First-principles data

[r2SCAN+rVV10] lead indium sulfide (PbIn2S4) (Pnma): volume per atom = 22 Å³/atom [expt.: volume = 22.13 Å³/atom (diffraction)]
[r2SCAN meta-GGA] Nd3Rh7Sb4 (C2/m): formation energy per atom = -0.8 eV atom⁻¹
[r2SCAN meta-GGA] lanthanum nickel zinc germanide (La2Ni4ZnGe3) (P-4m2): lowest principal value of ρe-ph at 300 K from r2SCAN with any correction for spin-orbit interaction = 40.20 μΩ cm
[r2SCAN+DMFT at 600 K with a fixed double counting, paramagnetic, from the conductivity under 0.5 eV] low-temperature Co3Sn2: DMFT plasma frequency from the optical conductivity below 0.5 eV = 3.61 eV